formula	symmetry	case	method	remark	result	lab value
rhombohedral Cs₃Au₃P₂	#166	uniaxial strain ε = +1.5% along [112̄0]	r2SCAN meta-GGA	-	theoretical Eg 1.4 eV	-
tetragonal CaAuZn₂Si	#107	-	r2SCAN meta-GGA	-	softest optical mode frequency at q = 0 (negative if unstable) 86.13 cm-1	-
tetragonal MgTiCu₂	#123	-	SCAN	-	average DOS within approximately ±0.2 eV of the Fermi level 0.534 states/eV per atom; average Fermi velocity 4.411 10⁵ m/s; spin polarisation of the electronic states near the Fermi level 21.34 %; maximum site-projected spin moment 0.309 μB	-
AlAs	P42/mnm	-3.6% uniaxial strain along [110]	HSE06 hybrid DFT	-	theoretical direct gap Eg,dir 1.857 eV	unstrained AlAs (zincblende, F-43m): smallest direct gap 3.02 eV (300 K, earlier measurement quoted from literature)
Na3H2At	I4/mmm	-	DFT (PBEsol)	doubtful: two programs disagree under PBEsol	Poisson's ratio (Voigt–Reuss–Hill average) 0.283	-
rhombohedral dititanium nitride (Ti₂N)	#166	cell parameters taken from Mo₂N	HISS	-	average DOS within approximately ±0.2 eV of the Fermi level 0.753 states/eV per atom; average Fermi velocity 3.306 10⁵ m/s	-
rhombohedral BaSrF₂	#166	(0001) in-plane biaxial strain of +1.5%	HSE12s	-	softest optical mode frequency at q = 0 (negative if unstable) 74.10 cm-1	-
tetragonal Hf₂CuRh	#123	-	r2SCAN meta-GGA	-	softest optical mode frequency at q = 0 (negative if unstable) 78.67 cm-1	-
rhombohedral platinum dioxide (PtO₂)	#166	-	rVV10	-	softest optical mode frequency at q = 0 (negative if unstable) 483.5 cm-1	-
tetragonal Cd₄BeSeTe₄	#119	-	r2SCAN meta-GGA	without LO-TO splitting	highest Γ-point phonon frequency 422 cm-1	-
tetragonal Li₂RbPSe₄	#121	-	r²SCAN+D4	-	static relative permittivity 7	-
c-titanium disulfide	-	[110]–[001] shear strain: +4.5%	r2SCAN meta-GGA	-	softest optical mode frequency at q = 0 (negative if unstable) -75.14 cm-1	-
hexagonal Rh₃Al₅	#187	-	BEEF-vdW	-	formation energy per atom -0.6 eV per atom	-
orthorhombic AgAuCuSbSe₄	#16	-	DFT (PBEsol)	-	average volume per atom 22 A^3/atom	-
rhombohedral InAl₃Sb₂As₂	#160	cell parameters taken from InGa₃Sb₂As₂	DFT (PBEsol)	-	softest optical mode frequency at q = 0 (negative if unstable) 36.72 cm-1	-
trigonal YHf₂N₃	#164	uniaxial strain ε = +2% along [0001]	r2SCAN meta-GGA	-	softest optical mode frequency at q = 0 (negative if unstable) 96.33 cm-1	-